Simulation summary

PBE+D3(BJ) run on Sn₃S₂Se₄ [Cm] finished: theoretical E_gap = 0.60 eV
SevenNet-l3i5 (machine-learned potential) run on gadolinium nitride (GdN) [Fm3̄m] finished: formation energy = -1.61 eV atom⁻¹; vs lab value: formation enthalpy -331 kJ/mol, or -1.72 eV/atom (rock salt)
DFT (PBEsol) run on TiTaGe2Si2 [C2], (100) surface, 4.3 Å film finished: DOS near E_F (about ±0.2 eV) = 0.442 states/eV per atom
DFT (LDA) run on fluorite-type CoSi2 [Fm-3m] finished: atomic volume = 12.2 A^3/atom; vs lab value: volume 12.87 Å³/atom (diffraction)
EAM (force field) run on (010) W₃Mo₂ surface [Fmmm], slab thickness = 6.8 Å finished: γ_surf = 2.41 J/m2
PET-OMat-S (machine-learned potential) run on ZrSSe, V(Se) (q = 0) center in a sheet, pure-element reservoirs, 36-atom supercell finished: formation energy E_f = 2.15 eV
SevenNet-l3i5 (machine-learned potential) run on Co3Pd [Imm2] finished: frequency of the lowest Γ-point optical mode (negative values denote imaginary frequencies) = 24.53 cm^-1
MEAM (force field) run on hcp iron finished: atomic volume = 11.8 A^3/atom; vs lab value: Fe (Im-3m): volume 11.78 Å³/atom (diffraction)
DFT (PBE) run on (010) CoCuSi₂ surface [Pmn2₁], slab thickness = 10.4 Å finished: γ_surf = 1.69 J/m2
SevenNet-0 (machine-learned potential) run on Pt₃PdSi₄ [Pm], V(Pd) (q = 0) center, pure-element reservoirs, 32-atom supercell finished: formation energy E_f = 1.43 eV
revPBE+D3(BJ) run on delta-GaSe [P63mc] finished: conduction-band effective mass = 0.13 mₑ; vs lab value: GaSe (phase not stated): electron mass 1.6 m_e (along c, indirect-gap conduction band minimum)
r²SCAN0 run on (110) B3 aluminum phosphide surface, slab thickness = 3.9 Å finished: electron affinity = 3.16 eV
PET-OMat-S (machine-learned potential) run on (100) GaAl₂SbAs₂ surface [I4̄m2], slab thickness = 6.3 Å finished: γ_surf = 0.60 J/m2
DFT (PBE) run on ruthenium dioxide (RuO₂) [P4₂/mnm], Cᵢ (q = 0) center, calculated in a cell of 24 atoms finished: DOS near E_F (about ±0.4 eV) = 0.501 states/eV per atom
DFT (r2SCAN) run on HfZrCN [R3m], V(Hf) (q = 0) center, pure-element reservoirs, 28-atom supercell (remark: doubtful: it includes the strain energy of another functional's geometry) finished: formation energy E_f = 5.42 eV
DFT (PBE) run on rock-salt tin telluride [Fm3̄m], V(Te) (q = 0) center, in the tin-rich limit, using a cell of 32 atoms finished: formation energy E_f = 1.22 eV